Calculated properties

- ScRhV2O8 in Pnnm, orthorhombic: r²SCAN+U calculated energy band gap 1.71 eV
- rock-salt stannous selenide: r²SCAN+rVV10 (remark: without spin-orbit coupling) calculated energy band gap 0.00 eV; vs experiment: SnSe (orthorhombic alpha-SnSe, Pnma): band gap 0.96 eV (single crystal, 300 K)
- Cd3BeTe4 in P-43m: DFT-HSE06 calculated energy band gap 2.10 eV
- CuGe2P3 in Cc, monoclinic: HSE06 with spin-orbit coupling calculated energy band gap 0.63 eV; vs experiment: CuGe2P3 (phase not stated): band gap 0.9 eV (298 K)
- CrSnAsO6 in P42nm, tetragonal: DFT-HSE06 calculated energy band gap 3.70 eV
- K3SbO in P1, triclinic: DFT-HSE06 calculated energy band gap 1.59 eV
- KSr5Mn6O18 in Cmcm, orthorhombic: DFT-r2SCAN calculated energy band gap 0.00 eV
- CuScTi9O20 in C2/m: DFT-r2SCAN calculated energy band gap 1.14 eV
- CaCdBe(SO4)F4 in I-4m2, tetragonal: DFT-r2SCAN calculated energy band gap 4.95 eV
- Dy15AsO24 in R3, rhombohedral: DFT-r2SCAN (remark: 4f levels left out) calculated energy band gap 3.61 eV
- Ra7H12Cl2 in P-6, hexagonal: DFT-HSE06 calculated energy band gap 4.39 eV
- Zn2InAsTe2 in Pmn21: DD-r²SCANH with spin-orbit coupling calculated energy band gap 1.44 eV
- aluminium arsenide (AlAs) in Pbam, orthorhombic: DFT-HSE06 calculated energy band gap 2.30 eV; vs experiment: AlAs (F-43m): band gap 2.2 eV (0 K)
- zirconium tungstomolybdate (ZrWMoO8) in P21, monoclinic: DFT-HSE06 calculated energy band gap 2.75 eV
- BeSiB2As4 in I-4, tetragonal: DFT-HSE06 calculated energy band gap 1.44 eV
- Ca5V3O13 in P-6, hexagonal: DFT-HSE06 calculated energy band gap 4.01 eV
- CaSnO3 in R-3: DFT-HSE06 calculated energy band gap 4.80 eV; vs experiment: band gap 4.4 eV (powder, optical absorption)
- ScPt2In in P63/mmc, hexagonal: DFT-r2SCAN calculated energy band gap 0.00 eV
- Ga3RhO6 in P21/c: DFT-HSE06 calculated energy band gap 3.37 eV
- NaBiTe2 in R-3m, rhombohedral: HSE06 with spin-orbit coupling calculated energy band gap 0.75 eV
- Cs6SnO in C2/m, monoclinic: DFT-r2SCAN calculated energy band gap 0.00 eV
- CaY3MgInSe8 in Pmc21, orthorhombic: DFT-HSE06 calculated energy band gap 2.72 eV
- Ca2Hf3O8 in C2/m, monoclinic: DD-r²SCANH with spin-orbit coupling calculated energy band gap 7.21 eV
- NiIrSn2 in P-3m1: DFT-r2SCAN calculated energy band gap 0.00 eV
- Sr7Ca2O9 in P2/m, monoclinic: DFT-HSE06 calculated energy band gap 4.85 eV
- Al5Cr2V5O18 in P-3, trigonal: DFT-HSE06 calculated energy band gap 2.58 eV
- CaLuYO4 in Pnma: DFT-HSE06 calculated energy band gap 5.07 eV
- Ba2AlSbTe2 in Pnma, orthorhombic: DFT-HSE06 calculated energy band gap 0.92 eV
- Sn2TeI2 in R-3m, rhombohedral: HSE06+D3 calculated energy band gap 1.13 eV
- Be4HfN4 in R3m, rhombohedral: DFT-HSE06 calculated energy band gap 2.67 eV
- chalcopyrite cadmium germanium diarsenide: HSEsol calculated energy band gap 0.54 eV; vs experiment: band gap 0.53 eV
- LiAgIn2Se4 in P2/m: DFT-HSE06 calculated energy band gap 0.33 eV